Q: What does r2SCAN+SOC give for Pt4Au (101) (I4/m) (10.0 Å thin film)?
A: The mean density of states in a window of roughly ±0.2 eV centred on EF is 1.281 states/eV per atom.

Q: What does HSE06 give for a neutral S vacancy (site 2 of 2) in Zr2TiMnS6 (R3) (30-atom cell) (remark: doubtful: the run may have ended in a false, metastable or unconverged electronic or spin state)?
A: The net spin magnetisation per cell is 12.04 μB and the max. atomic spin moment ms is 4.290 μB.

Q: What does LDA give for a neutral missing Na atom in Rb2NaP (P6_3/mmc) (32-atom supercell, referenced to the pure elements) (remark: doubtful: it includes the strain energy of another functional's geometry)?
A: The E_form is 1.33 eV.

Task: estimate the r2SCAN+rVV10+SOC result for Zr2In (11-20) (P6_3/mmc) (10.0 Å thin film).
Answer: work function 4.22 eV

Task: estimate the SCAN+rVV10 result for a neutral Sn vacancy (site 2 of 2) in HfZrSn2S8 (P2/m) (24-atom cell).
Answer: net spin magnetisation per cell 0.004 μB and max. atomic spin moment ms 0.000 μB

Task: estimate the LDA result for a neutral Si self-interstitial in SnGe11Si2 (Cm) (42-atom supercell, referenced to the pure elements) (remark: doubtful: it includes the strain energy of another functional's geometry).
Answer: E_form 2.75 eV

Task: estimate the HSE06 result for Rb2MnI6 (111) (Fm-3m) (19.2 Å thin film).
Answer: net magnetic moment μ 0.33 Bohr magnetons per atom

Q: What does TM give for Ag12InSn3 (P4/mmm)?
A: The mean density of states in a window of roughly ±0.4 eV centred on EF is 0.328 states/eV per atom.

Task: estimate the mBEEF result for a Ge-for-vanadium substitution in scandium orthovanadate (C2/c) (1 out of 4).
Answer: net spin magnetisation per cell 1 μB and max. atomic spin moment ms 0.118 μB

Task: estimate the r²SCAN result for the (100) surface of Cu2InSn (Pmmn) (8.2 Å film).
Answer: mean nearest-neighbour (NN) spacing 2.571 angstrom, extent of the slab's atomic coordinates along the surface normal 6.283 angstrom and shortest interatomic contact 2.470 angstrom

Q: What does PBEsol give for Sc2Co3Si (P6_3/mmc)?
A: The mean atomic volume is 13.1 Å³ per atom.
In the lab, Sc2Co3Si (P63/mmc) shows a volume of 13.96 Å³/atom (diffraction).

Task: estimate the HSE06 result for Pd6AuAg (P4/mmm).
Answer: mean density of states in a window of roughly ±0.4 eV centred on EF 0.751 states/eV per atom

Task: estimate the HSE12 result for Nb4Mo (110) (I4/m) (10.3 Å thin film).
Answer: mean density of states in a window of roughly ±0.2 eV centred on EF 0.696 states/eV per atom

Task: estimate the MACE-MPA-0 (machine-learned potential) result for Y2LuNi3In3 (Amm2).
Answer: S-wave velocity of the polycrystalline material 2.172 km s⁻¹ and θD from elastic constants 265.4 K

Task: estimate the r²SCAN result for Cu8GaSiGe (Imm2).
Answer: mean density of states in a window of roughly ±0.4 eV centred on EF 0.261 states/eV per atom and energy relative to the composition-weighted average of Cu8GaGe2 and Cu8GaSi2 in their Immm forms -0.125 meV/atom

Task: estimate the HSE06 result for Cu2HgSiSSe3 (010) (Cm) (4.0 Å thin film).
Answer: calculated lowest direct band-gap energy E_dir 2.557 eV

Task: estimate the r2SCAN+D3(BJ) result for ordered ZrTe0.5Se1.5 (Pmn2_1).
Answer: mean atomic volume 27.7 Å³ per atom

Task: estimate the PBEsol result for CsRbLa2O4 (P-6m2).
Answer: average electron effective mass 0.63 m₀

Q: What does HISS give for a Ga-for-In substitution in spinel cadmium indium oxide (dopant: Ga, 12.5%)?
A: The calculated widest gap in the density of states around EF is 3.600 eV and the calculated occupied-unoccupied gap is 3.600 eV.

Q: What does LDA give for a two-dimensional (2D) nanosheet of Cu2CrS4 (P-42m) (3-layer)?
A: The IP is 5.69 eV.

Q: What does PBEsol give for Au5Cu4Ge (P4/mmm)?
A: The mean density of states in a window of roughly ±0.2 eV centred on EF is 0.293 states/eV per atom.

Q: What does r2SCAN+rVV10 give for Sn4Ge4S3Se5 (Pm)?
A: The lattice parameter a is 9.016 angstrom, the lattice parameter b is 3.905 angstrom and the cell length c is 11.12 angstrom.

Task: estimate the EAM (force field) result for Ag8Al (001) (I4/mmm) (4.1 Å thin film).
Answer: surface energy 1.01 J/m^2

Task: estimate the PBEsol result for RbLiCdTe2 (I-4m2).
Answer: mean atomic volume 31.2 Å³ per atom

Q: What does PBEsol+DMFT give for a neutral Mo-on-Ti antisite (6-fold site) in Ti2Mo2S7Te (P3m1) (36-atom cell)?
A: The maximum dynamically screened moment of a d shell in the paramagnetic state is 0.306 μB and the max. instantaneous d moment is 1.766 μB.

Q: What does rVV10 give for a Sb-for-Se substitution in BSeS (P-1) (1 out of 12)?
A: The net spin magnetisation per cell is 1 μB and the max. atomic spin moment ms is 0.156 μB.

Q: What does GW (G0W0 from PBEsol) give for ordered Cs0.375Na0.625Te (Cm) (remark: doubtful: the cells may differ in a second way, such as a distortion that only some of them made, so their differences needn't come from the stated change)?
A: The calculated VBM–CBM gap is 1.42 eV.

Task: estimate the HSE06 result for La substituting for Sr in SrMg2Au (Cmcm) (1 in 8).
Answer: mean density of states in a window of roughly ±0.4 eV centred on EF 0.468 states/eV per atom

Q: What does mTASK give for Pb substituting for Mn in YMn3Al4O12 (Im-3) (1 in 6) (remark: not the ground state; doubtful: the cells may be in different spin or electronic states, so their differences needn't come from the stated change)?
A: The net spin magnetisation per cell is 21 μB.

Q: What does r²SCAN give for a thin (110)-oriented layer of Fe4PtNi (~8 Å thick, indexed on the ordered crystal's axes, outermost Fe replaced by Cu)?
A: The work function is 4.86 eV.

Q: What does r²SCAN give for PtAgCu2 (P4/mmm)?
A: The lattice parameter a is 2.818 angstrom and the cell length c is 6.980 angstrom.

Q: What does EV93 give for a Ce-for-Sr substitution in distrontium stannate (P4_2/ncm) (1 out of 8) (remark: doubtful: the moment doesn't fit the electron count, so bands are partly filled on this k-mesh)?
A: The calculated widest gap in the density of states around EF is 2.892 eV and the calculated occupied-unoccupied gap is 0.000 eV.
Measurements on undoped Sr2SnO4 (Cmce) find an optical gap of 4.6 eV (roughly, at an unstated temperature, by optical absorption).